DFT results

[PET-OMat-S (machine-learned potential)] Zr2P2TeSe (space group Imm2): E_form = -0.97 eV/atom
[DFT-HSE06] Sc4AsP2Te (space group Cmmm): atomic volume = 20.6 Å3/atom
[DFT-PBEsol] K2Na2OSe (space group P4mm): computed band gap = 1.76 eV
[DFT (LDA)] BaCo2Si2 (space group I4/mmm): density of states within about 0.2 eV of the Fermi energy = 0.367 states/eV per atom
[PET-OMAD-S (machine-learned potential)] Ti3Au (space group P4/mmm): atomic volume = 16.5 Å3/atom; vs lab value: Ti3Au (Pm-3m): volume 17.83 Å³/atom (diffraction)
[BLYP] CoPtSi4 (space group P4/mmm), at 12 GPa: density of states within about 0.2 eV of the Fermi energy = 0.218 states/eV per atom
[DFT-r2SCAN] ordered Mg0.5Zn0.5Te (space group P-4m2), +2.4% [001] uniaxial strain: E_strain = 1.931 meV atom⁻¹, σ_uniaxial (tensile > 0) = 0.891 GPa
[DFT-PBEsol] LaBiAl2O6 (space group Imm2), -1.5% [100] uniaxial strain (remark: doubtful: this method may have relaxed the cell to another structure than the given one): computed band gap = 2.92 eV
[PET-OMAD-S (machine-learned potential)] SnO2 (tin(IV) oxide) (space group I-42d): atomic volume = 21.7 Å3/atom; vs lab value: SnO2 (P42/mnm): volume 11.92 Å³/atom (diffraction)
[DFT-HSE06] Cs3TaTe2Po2 (space group Fmm2): atomic volume = 51.4 Å3/atom
[OFR2] CuAg2Ni3O6 (space group C2/m) (remark: doubtful: it includes the strain energy of another functional's geometry): energy of mixing ΔE_mix (reference states: CuNiO2 and AgNiO2, both in space group C2/m) = 36.59 meV atom⁻¹
[WC] Na2Cd2F4BrCl (space group I4mm): E_form = -2.12 eV/atom
[SevenNet-0 (machine-learned potential)] K3Na3H4F2 (space group Cm): arithmetic mean of the Voigt and Reuss shear moduli = 11.29 GPa, Young's modulus (Voigt–Reuss–Hill average) = 27.73 GPa, maximum phonon frequency at Γ (simulation cell) = 769.5 cm⁻¹, energy of mixing ΔE_mix (reference states: K3H2F and Na3H2F, both in space group P-3m1) = 45.05 meV atom⁻¹, Poisson's ratio (Hill) = 0.228, polycrystalline longitudinal elastic wave velocity v_l = 4.282 km/s
[DFT-PBEsol] GaAl4AsSb4 (space group R3m): atomic volume = 27.9 Å3/atom
[PET-OMat-S (machine-learned potential)] LiInS2 (lithium indium disulfide) (space group R3m): E_form = -0.87 eV/atom
[DFT (LDA)] KBiF4 (space group P4/mmm): elastic stiffness c33 = 95.81 GPa, elastic stiffness c44 = 23.82 GPa, Poisson's ratio (Hill) = 0.322, polycrystalline longitudinal elastic wave velocity v_l = 4.398 km/s, polycrystalline transverse sound velocity = 2.252 km/s, Debye characteristic temperature from elastic data = 300.9 K
[EAM (force field)] Ni5Ag (space group P4/mmm): bulk modulus = 132 GPa
[r2SCAN+rVV10] ReTe2 (rhenium ditelluride) (space group P-6m2): atomic volume = 27.4 Å3/atom
[DFT-HSE06] Ba2TiMnSe6 (space group P-3m1) (remark: not the ground state): net magnetization = 0.30 μ_B/atom
[LDA+U] LaCo2Ge2 (space group I4/mmm): atomic volume = 16.2 Å3/atom
[DFT-r2SCAN] SnSi2C (space group R3m): atomic volume = 18.0 Å3/atom
[DFT-HSE06] WPt2Se4Te2 (space group C2/m) (remark: doubtful: it includes the strain energy of another functional's geometry): E_form = -0.16 eV/atom
[GW (G0W0 from HSE06)] BaSrScNbO6 (space group Cm), biaxially strained by +1% in the (001) plane, cell otherwise fixed: computed lowest direct band-gap energy E_dir = 4.867 eV
[DFT (LDA)] ordered Sn0.5Ge0.5C2 (space group P3m1): atomic volume = 10.5 Å3/atom
[LDA+SOC] Sr2PtH4 (space group I4/mmm), -1% equibiaxial strain in (001): min. optical phonon freq. at Γ (imag. as negative) = 93.33 cm⁻¹
[PBEsol+DMFT] TiNbGaAl (space group Pmmm): maximum long-time d-shell magnetic moment in the paramagnetic phase = 0.143 μ_B, largest unscreened (instantaneous) d-shell local moment = 1.712 μ_B, m*/m_band = 1.152
[MACE-MPA-0 (machine-learned potential)] Al3Ga2P3Se3 (space group Pmm2): E_form = -0.64 eV/atom
[DFT-r2SCAN] YSi2NbO8 (space group I-4) (remark: doubtful): effective mass of electrons = 5.78 m_0
[DFT-HSE06] CaLaCdCu (space group F-43m): density of states within about 0.2 eV of the Fermi energy = 0.613 states/eV per atom, ⟨v_F⟩ = 4.323 10⁵ m/s
[AM05] ZrRuSe (space group F-43m): E_form = -0.64 eV/atom
[MACE-MPA-0 (machine-learned potential)] cubic Ba2BiTaO6 (space group Fm-3m): min. optical phonon freq. at Γ (imag. as negative) = -131.1 cm⁻¹
[r2SCAN+rVV10] NbRh3 (space group Pm-3m): density of states within about 0.2 eV of the Fermi energy = 0.522 states/eV per atom, ⟨v_F⟩ = 5.510 10⁵ m/s